DFT results

Calculations on MnAl2O4 spinel (space group Fd-3m) with r2SCAN yield an aggregate shear modulus of 83.1 GPa, an orientation-averaged Young's modulus of 219 GPa, a second-order elastic constant C12 of 163 GPa, a second-order elastic constant C13 of 163 GPa, a second-order elastic constant C44 of 107 GPa and a second-order elastic constant C66 of 107 GPa. Experimentally, it has a shear modulus of 88.7 GPa (single crystal, Brillouin scattering), a C12 of 164.8 GPa (single crystal, Brillouin scattering) and a C44 of 124.9 GPa (single crystal, Brillouin scattering).
Calculations on trigonal Nb4Ba5O15 (space group P-3m1) with RPBE yield a unit-cell parameter a of 5.905 angstrom and a lattice constant c of 12.076 angstrom. When it is measured, a = 5.79, c = 11.75 Å (Ba5Ta4O15 type).
Calculations on orthorhombic KInTe2O6 (space group Pnma) with r2SCAN yield an E_coh of 3.97 eV atom⁻¹.
Calculations on ThO2 (space group Fm-3m) with SCAN yield an aggregate shear modulus of 97.1 GPa, an orientation-averaged Young's modulus of 251 GPa, an isotropic transverse contraction ratio of 0.294, a second-order elastic constant C11 of 376 GPa, a second-order elastic constant C12 of 117 GPa and a second-order elastic constant C13 of 117 GPa. In the lab, it shows a shear modulus of 97.2 GPa (single crystal, 298 K), a Young's modulus of 240 GPa (ceramic, 99.5% pure, not fully dense (9.25 g/cm3)), a Poisson's ratio of 0.275 (ceramic, density 9.722 g/cm3), a C11 of 367 GPa (cubic, single crystal, 298 K) and a C12 of 106 GPa (fluorite, single crystal, 300 K, ultrasonic pulse-echo).
With r²SCANh, we obtain for cubic caesium silver indium chloride a unit-cell parameter a of 10.512 angstrom. Experiment gives Cs2AgInCl6 (Fm-3m) a = 10.47 Å (cubic double perovskite (elpasolite), 300 K, powder XRD).
Calculations on A15 V3Ge with r²SCANh yield a calculated band gap Eg of 0.00 eV. As measured, it has a band gap of 0 eV (a metal, no gap).
With G0W0@r²SCAN, we obtain for Th3P4-type trizirconium tetranitride (at the r2SCAN geometry) a calculated min. direct gap of 1.48 eV. Experimentally, it has a band gap of 1.6 eV (cubic Th3P4 type, direct; spectroscopy combined with theory, soft X-ray spectroscopy).
Calculations on monoclinic In4P6S18 (space group P2_1/c) with MS2 yield a mean atomic volume of 24.1 Å³/atom. When it is measured, the volume is 22.39 Å³/atom (diffraction).
Calculations on rock-salt CaO (space group Fm-3m) with HSE06+D3 yield a second-order elastic constant C33 of 256 GPa, a second-order elastic constant C44 of 81.3 GPa and a second-order elastic constant C66 of 81.3 GPa. When it is measured, the C44 is 80.6 GPa (298 K, quoted from Dragoo and Spain).
With PBEsol, we obtain for cubic TiCu3LiS4 (space group P-43m) a unit-cell parameter a of 5.419 angstrom. In the lab, TiCu3LiS4 (P-43m) shows a = 5.506 Å (single crystal, 293 K, single-crystal X-ray diffraction).
Calculations on iron(II) orthosilicate olivine with BEEF-vdW (remark: in its own antiferromagnetic order) yield a net magnetic moment μ of 0.00 μ_B/atom.
With BLYP, we obtain for orthorhombic HgYCsSe3 (space group Cmcm) an enthalpy of formation of -1.22 eV atom⁻¹.
Calculations on olivine-type cadmium orthogermanate (at the r2SCAN geometry) with HSE06 yield a calculated band gap Eg of 2.81 eV. Experimentally, Cd2GeO4 (Pnma) has a band gap of 3.15 eV (indirect).
Calculations on rock-salt LiBr (space group Fm-3m) with r²SCANh (remark: of the electrons alone, at long wavelengths) yield a refractive index of 1.78 and a double refraction of 0.000. Experiment gives it a refractive index of 1.784 (NaCl type, at 589 nm, 291 K).
With PBEsol, we obtain for C15 Fe2Zr (space group Fd-3m) a mean atomic volume of 13.8 Å³/atom. As measured, Fe2Zr (Fd-3m) has a volume of 14.83 Å³/atom (diffraction).
Calculations on hetaerolite (zinc manganese oxide) with r²SCAN+D4 (remark: without LO-TO splitting) yield a highest Γ-point phonon frequency of 670 1/cm. In the lab, it shows a highest zone-centre phonon of 679 cm⁻¹ (tetragonal spinel, ceramic, 300 K, micro-Raman scattering).
With PBE+U, we obtain for inverse spinel ferrous orthotitanate (space group Imma) a μ_spin(Fe) of 3.40 Bohr magnetons. Experimentally, Fe2TiO4 (phase not stated) has an ordered moment of 4.2 μB (for Fe, 4.2 K).
With r²SCAN+rVV10, we obtain for cubic La3S4 (space group I-43d) an E_coh of 6.07 eV atom⁻¹. Experiment gives it a cohesive energy of 971.2 kcal/mol.
With RPBE, we obtain for orthorhombic CdTmCsTe3 (space group Cmcm) (remark: 4f levels left out) a calculated band gap Eg of 1.70 eV. In experiments on it, the band gap is 2.01 eV (orthorhombic).
Calculations on tetragonal Ga5Ba4LiSe12 (space group P-42_1c) with PBEsol yield a calculated band gap Eg of 1.86 eV.
Calculations on alpha-scandium with revTPSS yield a μ_spin(Sc) of 0.00 Bohr magnetons.
With r²SCAN-L, we obtain for monoclinic Ba6SbB3S12 (space group P2_1/c) a mean atomic volume of 25.8 Å³/atom. In the lab, it shows a volume of 25.59 Å³/atom (293 K, diffraction).
Calculations on alpha-manganomanganic oxide with PBE+U yield a second-order elastic constant C33 of 137 GPa, a second-order elastic constant C44 of 50.0 GPa and a second-order elastic constant C66 of 25.1 GPa.
With r²SCAN+D4, we obtain for rhombohedral diantimony tritelluride (space group R-3m) (remark: without LO-TO splitting) a highest Γ-point phonon frequency of 173 1/cm. As measured, Sb2Te3 (R-3m) has a highest zone-centre phonon of 165.3 cm⁻¹ (rhombohedral layered tetradymite type, single crystal, 300 K, Raman spectroscopy).
With r²SCAN0, we obtain for KAl3(SO4)2(OH)6 (space group R-3m) a unit-cell parameter a of 6.952 angstrom and a lattice constant c of 17.198 angstrom. When it is measured, a = 6.96, c = 17.41 Å (alunite).
With B3LYP, we obtain for cubic InMnNi2 (space group Fm-3m) a unit-cell parameter a of 6.150 angstrom. In experiments on it, a = 6.068 Å (diffraction).
Calculations on hexagonal barium manganese trioxide (BaMnO3) (space group P6_3mc) (using the r2SCAN+U-optimized structure) with r²SCAN+U with independent particles and r²SCAN+U's gap, where absorption reaches 1 per μm yield a calculated optical bandgap of 3.12 eV.
Calculations on orthorhombic Sn4Ba8S15 (space group Pca2_1) with PBE yield a calculated band gap Eg of 2.03 eV. Experimentally, it has a band gap of 2.31 eV (orthorhombic).
With LDA, we obtain for cubic disodium telluride (Na2Te) (space group Fm-3m) a mean atomic volume of 30.0 Å³/atom. When Na2Te (Fm-3m) is measured, the volume is 32.42 Å³/atom (diffraction).
With B3LYP, we obtain for monoclinic tellurium(IV) chloride (TeCl4) (space group C2/c) (remark: it relaxed far from the starting structure) a calculated band gap Eg of 4.63 eV.
Calculations on orthorhombic indium monoiodide (InI) (space group Cmcm) with PBE0 yield a unit-cell parameter a of 4.854 angstrom, a b of 12.958 angstrom and a lattice constant c of 4.904 angstrom. Measurements on it find a = 4.763, b = 12.781, c = 4.909 Å (diffraction, on the paper's own axes).
With HSE06, we obtain for brown phase CuNd2BaO5 (r2SCAN+rVV10 optimized structure) (remark: on the structure from r²SCAN+rVV10) a high-frequency dielectric constant of 4.45.